## schafarzikite-type NiSb₂O₄
r2SCAN+U+rVV10 results
largest altermagnetic band splitting: 0.25 eV
average AM spin splitting: 0.033 eV
energy gain of the most stable altermagnetic configuration over the lowest non-altermagnetic one: 3.3 meV per magnetic atom

## Ti3O2F5 in Immm, pair: F O
PET-OMATPES scaled to r2SCAN, in a cluster expansion on structures that the potential relaxed and DFT didn't results
remark: or higher
order–disorder temperature T_OD from a cluster expansion fitted to ML-potential energies and scaled to DFT: 4000 K
temperature at which the structure becomes fully disordered in a machine-learning potential's cluster expansion, rescaled to DFT: 4000 K

## rubidium lutetium chloride (Rb₃LuCl₆) in P2₁/c
r2SCAN+rVV10 results
ΔE_f: -2.48 eV per atom

## hafnium hydride (HfH₃) in Pm-3n
DFT (r2SCAN) results
rigidity modulus: 70 GPa
elastic modulus (E): 184 GPa

## defect chalcopyrite ZnAl₂Se₄
DD-RSH-CAM with spin-orbit coupling results
calculated band-gap energy: 3.86 eV
experimental value: band gap 3.5 eV (single crystal, 298 K)

## Nb2MoB8 in C2/m
DFT (PBE) results
net magnetic moment μ: 0.00 Bohr magnetons per atom

## Ba₂AgO₃Br in Cmcm
DFT (r2SCAN) results
volume per atom: 23.0 Å3/atom

## Ir-Be-Zn compound Ir₂BeZn in P4/mmm
DFT (r2SCAN) results
incompressibility: 247 GPa

## Rb2Al2H3 in C2/m
hybrid DFT (HSE06) results
calculated direct gap E_g^dir: 1.04 eV

## zinc-blende ZnTe
hybrid DFT (HSE06) results
calculated band-gap energy: 2.32 eV
experimental value: band gap 2.26 eV (cubic, 300 K)

## CoO₂H in R-3m
DFT (r2SCAN) results
volume per atom: 7.6 Å3/atom
experimental value: CoO2H (P63/mmc): volume 7.77 Å³/atom (diffraction)

## GeO2 in I213
DFT (PBE) results
density: 2.65 g/cm^3
E_hull (compound itself excluded from the hull): 72 meV atom⁻¹
cohesive energy: 4.85 eV per atom
experimental value: GeO2 (rutile, P42/mnm): density 6.28 g/cm³ (298 K); GeO2 (tetragonal, P42/mnm): cohesive energy 4.9919 eV per atom (0 K)